Ba2UN3 (Cmme) was studied in r²SCAN with the gap of HSE06, with independent particles, where its imaginary refractive index k of the film at 193 nm equals 1.26 and its film RI at 193 nm equals 2.12.

lanthanum titanium sulfide (LaTi4S8) (R-3m) was studied in a learned potential, quasi-harmonic to first order, on a structure that the potential relaxed and DFT didn't, where its average linear thermal expansion coefficient at 300 K (machine-learning potential) equals 9.7 10⁻⁶/K, its mean linear thermal expansion coefficient from 300 to 1000 K predicted by a machine-learning potential equals 10.5 10⁻⁶/K, its MLIP-predicted mode-averaged Gruneisen parameter at T = 300 K equals 1.006, its αV KT (300 K, ML potential) equals 1.74 MPa/K, its a-axis CTE at 300 K (MLIP) equals 11.7 10⁻⁶/K and its MLIP-predicted axial thermal expansion coefficient αb at 300 K equals 11.7 10⁻⁶/K.

Within r²SCAN, the (001) surface of NaYO2 (C2/c) is found to have a VBM depth below vacuum of 4.45 eV.

Within DD-RSH-CAM with spin-orbit coupling, calcium zinc oxide (Ca4ZnO5) (R-3m) is found to have a calculated band gap Eg of 6.30 eV.

silver cadmium aluminum telluride (AgCdAlTe3) (I-42d) was studied in r²SCAN, where its electronic part of the relative permittivity (εel) equals 7.57, its wavenumber of the lowest optical phonon at the Γ point equals 27 1/cm and its highest vibrational frequency equals 324 1/cm.

Within r²SCAN+rVV10, Tl3AsO4 (P63) is found to have a r2SCAN Boltzmann-transport lattice thermal conductivity κl along the best-conducting direction at 300 K of 1.30 W m⁻¹ K⁻¹.

Hf3TaN2 (Cmcm) was studied in r²SCAN, where its avg. imaginary dielectric constant from band-to-band transitions (800–2500 nm) equals 22.4, its ⟨σ_abs⟩/V over the 700–1350 nm band for a small sphere in H₂O equals 7.7 μm² per μm³ and its ⟨σ_abs⟩/V over the 400–700 nm band for a small sphere in H₂O equals 14.7 μm² per μm³.

Within r²SCAN, Hf2Pd intermetallic (I4/mmm) is found to have a bulk modulus of 144 GPa.

Within r²SCAN+rVV10, CaC2O2N2 (R3c) is found to have an atomic volume of 10.8 Å3/atom.

Within rev-vdW-DF2, zirconium selenide (ZrSe5) (Cmcm) is found to have a net spin moment of 0.00 Bohr magnetons per atom.

cobalt selenide (Co3Se8) (R-3) was studied in r²SCAN, where its modulus of rigidity equals 54 GPa and its E-modulus equals 133 GPa.

Within r²SCAN+rVV10, the (100) surface of La4BiTe7 (P-42m) is found to have an electron work function of 4.09 eV.

yttrium bismuth telluride (Y4Bi3Te) (I4/mmm) was studied in r²SCAN, where its minimum plasma energy over polarizations equals 3.22 eV, its second-largest principal plasma energy ħω_p as a fraction of the largest equals 1, its planar-surface αs equals 61 %, its daylight transmittance at a film thickness of 200 nm equals 0.00 %, its plasmonic figure of merit −ε′/ε″ at 555 nm equals 0.00 and its power reflection coefficient at 555 nm equals 39 %.

Within HSE06, Zn2SiO4-III is found to have a static relative permittivity of 6.2. In experiments on Zn2SiO4 (willemite), the static permittivity is 6.6 (ceramic, millimeter-wave frequency).

Within r²SCAN+rVV10, CaHfN2 (R-3m) is found to have a D_calc of 7.94 g/cc, an energy relative to competing phases of -187 meV/atom and a cohesive energy (E_coh) of 6.51 eV/atom.

double perovskite Ba2NiWO6 was studied in r²SCAN, Reuss's bound at 300 K, where its BR (300 K, r2SCAN) equals 137.7 GPa.

Y4GeTe3(010) surface (Cmmm) was studied in r²SCAN+rVV10, where its surface energy σ equals 0.71 J/m^2.

nickel titanium silicide (Ni2TiSi) (Fm-3m) was studied in r²SCAN, where its bulk modulus equals 208 GPa.

Within r²SCAN+rVV10, bismuth indium tantalum oxide (BiInTa2O8) (P-1) is found to have a D_calc of 8.93 g/cc, an energy relative to competing phases of 27 meV/atom and a cohesive energy (E_coh) of 6.28 eV/atom.

Within linear response in r²SCAN, scandium germanide (ScGe) (Cmcm) is found to have an electron-phonon mass enhancement parameter λ of 0.27.

Within r²SCAN+rVV10, lutetium indium oxide (Lu4In2O9) (P-3c1) is found to have an atomic volume of 13.2 Å3/atom.

Within r²SCAN+U, LiFeGe2O6 (C2/c) is found to have an atomic volume of 10.9 Å3/atom. Experiment gives LiFeGe2O6 (P21/c) a volume of 11.13 Å³/atom (diffraction).

Sr7Au5 intermetallic (C2/m) was studied in Eliashberg theory (on r²SCAN's linear response, with PBEsol's spin-orbit correction), where its Sommerfeld coefficient γ (r2SCAN, SOC-corrected where applicable) equals 13.25 mJ/(mol K²), its anisotropic Eliashberg Tc with the r2SCAN functional (incl. SOC correction, if any) equals 0.0 K, its electron-phonon coupling strength from r²SCAN with any correction for spin-orbit interaction equals 0.19, its superconducting critical temperature Tc (isotropic Migdal–Eliashberg, r2SCAN, with any spin–orbit coupling correction) equals 0.0 K, its λ⟨ω²⟩ equals 12.1 meV² and its Allen-Dynes logarithmic average frequency ωln (r2SCAN, any SOC correction included) equals 6.0 meV.

LuMoSi (Pnma) was studied in r²SCAN, where its D_calc equals 9.20 g/cc, its energy relative to competing phases equals -13 meV/atom, its cohesive energy (E_coh) equals 5.49 eV/atom and its total density of states (TDOS) at EF equals 0.49 per eV per atom.